DFT results

formula, symmetry, system, method, calculated direct band gap [eV], lab value
Ag2GeS3, P21/c, "(010) surface, 9.7 Å film", TM, 1.633, "bulk Ag2GeS3 (Cmc21): smallest direct gap 2.13 eV (powder, UV-vis diffuse reflectance)"
Cd2HgTe3, Imm2, -, HSE06, 0.940, -